First-principles data

[r²SCAN+rVV10] NaAg3TiSe4 (P-43m, No. 215): bulk modulus = 35 GPa
[G0W0 with the Bethe-Salpeter equation (from r²SCAN)] calcium orthostannate (Ca2SnO4) (Pbam, No. 55): calculated optical gap by G0W0 and the Bethe-Salpeter equation = 4.83 eV, energy of the lowest direct exciton by G0W0 and the Bethe-Salpeter equation = 4.86 eV, calculated binding energy of the exciton that the optical gap counts = 0.35 eV; vs experiment: band gap 5.05 eV
[DFT-r2SCAN] Hf4SiN3 (10-10) surface (P63/mmc, No. 194) (remark: on (10−10), next to Hf and Si): barrier to splitting gaseous N2 in r2SCAN = 1.09 eV
[DFT-r2SCAN] MgCuGa (Amm2): calculated band gap = 0.00 eV
[r²SCANh] Cu4Al4MoO4(SO4)7 (Cm, No. 8): magnetic moment = 0.00 μB per atom
[DFT-HSE06] In3Al8BiP12 (P1, No. 1), carriers: holes: hole mass in HSE06, in the lightest direction = 0.28 mₑ, hole mass in HSE06, in the heaviest direction = 2.26 mₑ, assured density-of-states mass of the holes in HSE06 = 0.68 mₑ, complexity factor of the holes in HSE06 = 1.7, assured complexity factor of the holes in HSE06 = 1.4, least vertical distance from the holes' band to the next, near its edge, in HSE06 = 1.35 eV
[RPBE] La2Co (2 0 -1) surface (C2/m, No. 12) (remark: on (20−1), next to La): energy of H2's fragments side by side in RPBE = -1.00 eV
[DFT-r2SCAN] Ti3SnO8 (Cmmm): electron self-trapping energy = 0.16 eV, depth of the self-trapped electron's level = 0.83 eV, self-trapping energy of an electron on a metal or metalloid = 0.16 eV
[DFT-r2SCAN] Ce3B2N4 (0 0 1) surface (Immm, No. 71): work function = 2.05 eV
[RPBE] Hf5Si3 (10-10) surface (P63/mcm, No. 193), slab: large: adsorption energy of H by RPBE = -1.07 eV
[DFT-r2SCAN] Pb15Zr16OsO48 (P1, No. 1) (remark: the magnetic order is undecided): largest atomic moment = 0.99 μB, magnetisation = 0.02 T, lead of parallel spins over the best other order = 0.0 meV per magnetic atom
[DFT-r2SCAN] KInO2 (R-3m, No. 166): density = 5.33 g/cm³, energy above competing phases = -117 meV/atom, cohesive energy = 4.05 eV/atom
[DFT-HSE06] Ba2SrTi2O7 (I4/mmm): calculated band gap = 3.47 eV
[the study of adsorption in HSE06 (starting from r²SCAN's structures)] Sr2ReN3 (C2/c), (10-1) surface: adsorption energy of H by HSE06 = -0.61 eV, adsorption energy of Cl by HSE06 = -3.01 eV, adsorption energy of H less that of Cl by HSE06 = 2.40 eV
[DFT-r2SCAN] La2Cu4Ge3As (P4mm, No. 99): shear modulus = 54 GPa, Young's modulus = 137 GPa
[DFT-HSE06] potassium tetrasilicate (K2Si4O9) (P63/m, No. 176): calculated least direct gap = 6.95 eV, density = 3.05 g/cm³, energy above competing phases = 24 meV/atom; vs experiment: K2Si4O9 (phase not stated): density 2.335 g/cm³
[DFT-r2SCAN] Ca5Ge3O11 (P-1, No. 2): static dielectric constant = 11.0
[DFT-r2SCAN] Fe47ZnGe16 (I4/mmm): bulk modulus = 162 GPa
[an estimate of Ce³⁺'s light (PBEsol ΔSCF and a learned potential's force constants, scaled to measurement)] Na2BaSi2O6 (P21, No. 4): estimated energy of Ce³⁺'s 5d-4f emission = 3.64 eV
[DFT-r2SCAN] dipotassium tungstate (K2WO4) (I4/mmm, No. 139), (0 0 1) surface: surface energy = 0.22 J/m²
[DFT-r2SCAN] CaFe4B4 (P42/n, No. 86): density = 5.35 g/cm³, energy above competing phases = 37 meV/atom, cohesive energy = 5.31 eV/atom, states at Fermi level = 0.15 per eV per atom
[DFT-HSE06] Ba2MgTeO6 (Fm-3m, No. 225): calculated band gap = 4.02 eV
[DFT-r2SCAN] LaSbO4 (P21/c): volume = 14.8 Å³ per atom
[r²SCAN, against HSE06's band edges] α-germanium, substitutional nickel impurity: defect's acceptor level, above the valence-band top = 0.26 eV, defect's deepest level, from the nearer band edge = 0.26 eV